Simulation summary

Br3CaK in Pnma, no. 62 by r2SCAN+rVV10 → net magnetic moment 0.00 μB/atom
Li2V5O12 in P1, element: Li by r2SCAN+U → mean binding energy of the Li 3.53 eV per atom, mean voltage for removing all the Li 3.53 V, swelling with the Li, against the emptied crystal 5.1 %, energy above rivals with all the Li removed 60 meV per atom
MnOs3 in Pmma by DFT (r2SCAN) → density 18.99 g/cm³, cohesive energy 6.91 eV/atom, states at Fermi level 0.59 per eV per atom
Na2Si3O7·H2O in P21/c, no. 14 by DD-r2SCANH → calculated band gap 9.28 eV
DyO4Ta in P2/c, no. 13 by DFT (r2SCAN) → energy given off on taking up solid Si 0.64 eV per Si atom, mass that the first step takes up as Si 12.8 %
PdPt2Sn3Zr3 in Imm2, no. 44 by DFT (PBE) → calculated band gap 0.78 eV
Lu4PbRbTe4 in P-3m1, no. 164 by DFT (r2SCAN) → volume 31.6 Å³/atom
MgO3V2 in P63/mcm, no. 193 by r2SCAN+U → density 4.91 g/cm³, energy above competing phases 75 meV/atom
AlMn2Si in I4/mmm, no. 139 by DFT (r2SCAN) → density 5.32 g/cm³, energy above competing phases 33 meV/atom, cohesive energy 3.99 eV/atom, states at Fermi level 0.62 per eV per atom
CrS3Sb in Pnma, no. 62 by DFT (PBE) → density 4.33 g/cm³, energy above competing phases 1 meV/atom, cohesive energy 3.70 eV/atom
HgI2O2Pb2 in C2/m, no. 12 by hybrid DFT (HSE06) → calculated least direct gap 2.96 eV
ordered SrHf0.5Ti0.5O3 in P21, no. 4 by DFT (r2SCAN) → formation energy -3.54 eV/atom
F2Fe in I-42d, no. 122 by r2SCAN+U → calculated band gap 2.12 eV
Au3Tm in Pmma, no. 51 by DFT (PBE) → volume 19.7 Å³/atom; vs measured: Au3Tm (Pmmn): volume = 18.83 Å³/atom (diffraction)
CsS4XeZr2 in P2/m, no. 10 by DFT (r2SCAN) → calculated band gap 0.00 eV
BrIOPb2 in Cmme, no. 67 by r2SCAN+rVV10 → net magnetic moment 0.00 μB/atom
Co2NiPt in P4/mmm by DFT (r2SCAN) → calculated band gap 0.00 eV
LiFeTiO4 in Imma by r2SCAN+rVV10 → net magnetic moment 0.00 μB/atom; vs measured: LiFeTiO4 (spinel, Fd-3m): saturation moment per atom = 0.02 μB (quenched from 1000 °C)
CaAg2ZrF8 in I-4 by DFT (r2SCAN) → density 4.92 g/cm³, energy above competing phases 35 meV/atom, cohesive energy 4.84 eV/atom
Lu2SnTe4 in C2/c, no. 15 by r2SCAN+rVV10 → volume 33.3 Å³/atom
AgCrCsTe2 in Cccm, no. 66 by DFT (r2SCAN) → formation energy -0.62 eV/atom
SrO in P63/mmc by PBE0 → net magnetic moment 0.00 μB/atom
Co4Ge2TaTi in P4/mmm, no. 123 by DFT (r2SCAN) → largest atomic moment 1.32 μB, magnetisation 0.58 T, size of the spin polarisation at Fermi level 100 %, lead of parallel spins over the best other order 137 meV per magnetic atom
Rb2MgTe4 in I-42d by r2SCAN+rVV10 → volume 42.3 Å³/atom
CrMnSb in F-43m, no. 216 by r2SCAN+rVV10 → volume 19.9 Å³/atom
In2Sn7 in R-3m, no. 166 by DFT (r2SCAN) → volume 27.2 Å³/atom
Na2S in Pmm2, no. 25, start: r²SCAN by G0W0 from r2SCAN → least direct gap by G0W0 from r2SCAN 3.23 eV, excess of the least direct gap over the band gap by G0W0 from r2SCAN 0.00 eV
ordered TlMg0.5Hg0.5F3 in Fm-3m, no. 225 by DFT (r2SCAN) → volume 15.7 Å³/atom
F8NpSc in P422, no. 89 by DFT (r2SCAN) → volume 11.7 Å³/atom
AlBi2FeO6 in P21/c, no. 14 by r2SCAN+U → formation energy -1.91 eV/atom
BaMg2Sn2 in P4/nmm, no. 129 by DFT (PBE) → calculated band gap 0.00 eV
MgMn2Ti3O8 in R-3m by DFT (r2SCAN) → calculated band gap 0.29 eV